Simulation summary

Crystal & Space group & Case & expt. & Functional & Result \\
\hline
SnGe$_2$ & #156 & - & - & PBE+SOC & DOS near E$_F$ (about ±0.4 eV) 0.097 states/eV per atom \\
VNbO$_4$ & #4 & spin-unpolarized & - & AM05 & DOS near E$_F$ (about ±0.4 eV) 0.701 states/eV per atom \\
VNbC$_2$ & #187 & under biaxial strain of -3% in the (0001) plane, other dimensions fixed & - & PET-OMat-S (machine-learned potential) & E(ε) − E(0) 38.45 meV per atom; direction-averaged in-plane stress σ$_{ip}$ (positive for tension) -21.92 GPa \\
ordered SnS$_{1.25}$Se$_{0.75}$ & #8 & +0.8% [100] uniaxial strain & unstrained SnS1.25Se0.75 (alloy, P-3m1): optical gap 1.71 eV (300 K, piezoreflectance) & HSE06@PBE & calculated minimum direct band gap 1.187 eV \\